First-principles data

r2SCAN+SOC run on trigonal N3Sc2Zr(10-10) [#164], d_slab = 8.3 Å finished: work function = 3.91 eV
SevenNet-0 (machine-learned potential) run on cubic AuCaLaPd [#216] finished: formation energy = -0.80 eV per atom
r2SCAN meta-GGA run on rhombohedral CuLaO3 [#167] finished: formation energy = -2.30 eV per atom
DFT (PBEsol) run on AlSb [F-43m] finished: volume = 29.3 Å³ per atom [experiment: volume = 28.86 Å³/atom (diffraction)]
r2SCAN meta-GGA run on Ba3Mg2Cu2Sb4 [P-3m1], neutral Cu vacancy, 44-atom cell finished: mean outward shift of the defect site's first shell of neighbours = 0.082 Å, largest shift of a host atom = 0.082 Å
DFT (PBEsol) run on cubic tantalum monoxide(110) [#221], d_slab = 12.8 Å finished: density of states within about 0.2 eV of the Fermi level = 0.491 states/eV per atom
r2SCAN+D3(BJ) run on triclinic I4PTa4Te15 [#1] finished: lattice constant a = 9.145 Å, lattice constant b = 9.193 Å, lattice constant c = 9.723 Å
HSE06 hybrid DFT run on hexagonal cobalt carbodiimide [#194], V_N⁰, 32-atom simulation cell (remark: doubtful) finished: net spin moment of the cell = 9 μB, largest spin moment on one atom = 2.224 μB
DFT (PBEsol) run on monoclinic Ag2In2SSe3 [#5], Sb_S, on 1 of 4 sublattice sites finished: substitution energy = 1.60 eV
DFT-LDA run on tetragonal KMg2NaP2 [#99], As_P (site 2 of 2), on 1 of 8 sublattice sites finished: calculated widest gap near the Fermi level = 1.423 eV, calculated gap between filled and empty levels = 1.423 eV
HSE06 hybrid DFT run on cubic CrH6Sc2(111) [#225], d_slab = 3.7 Å finished: calculated smallest direct gap = 1.485 eV
r2SCAN meta-GGA run on orthorhombic gadolinium chromite(100) [#62], d_slab = 11.0 Å (remark: not the ground state) finished: net magnetic moment = 2.00 μB per atom
rev-vdW-DF2 run on monoclinic S2Se4Sn2Ti [#12] finished: calculated band gap = 0.00 eV
MACE-MPA-0 (machine-learned potential) run on rhombohedral LiO3Ru [#161] (remark: without LO-TO splitting) finished: highest zone-center phonon frequency = 651 cm⁻¹
mBEEF run on HfTiNi2 [P21/m], (100) surface, 14.2 Å film finished: density of states within about 0.2 eV of the Fermi level = 0.716 states/eV per atom
OFR2 run on orthorhombic LaLu2O6Y [#31] (remark: doubtful) finished: mean electron effective mass = 4.71 electron masses
r2SCAN meta-GGA run on monoclinic pentatungsten trisilicide [#15], Zr_W (15-fold site), on 1 of 20 sublattice sites finished: density of states within about 0.4 eV of the Fermi level = 0.484 states/eV per atom
r2SCAN+SOC run on Ag4CuIn [P4/mmm], Au substituting for Ag (13-fold site), 1 in 16 (remark: doubtful: it includes the strain energy of another functional's geometry) finished: substitution energy = -0.37 eV
MACE-MPA-0 (machine-learned potential) run on monoclinic Ca2CoMgRh [#15] (remark: doubtful: the cell and its end members may not have kept one structure) finished: energy of mixing from Ca2MgRh2 and Ca2MgCo2 in the Immm structure = 5.333 meV/atom
HSE12 run on CoI2O6 [P21] finished: calculated band gap = 4.67 eV [experiment: band gap = 3.7 eV (powder, optical absorption edge)]
DFT (PBEsol) run on AgGa6Sn [P4/mmm], neutral Ga vacancy (next to 2 Ag, 8 Ga and 2 Sn), 32-atom cell finished: density of states within about 0.4 eV of the Fermi level = 0.421 states/eV per atom
HSE06+D3 run on trigonal GaInTe2 [#156] finished: calculated band gap = 0.97 eV
DFT-LDA run on Si3C [Cmcm], neutral O interstitial, 32-atom cell, C-rich (remark: doubtful: it includes the strain energy of another functional's geometry) finished: formation energy = -3.45 eV
mBEEF run on A15 PdV3 [#223], As_V, on 1 of 24 sublattice sites finished: density of states within about 0.4 eV of the Fermi level = 1.163 states/eV per atom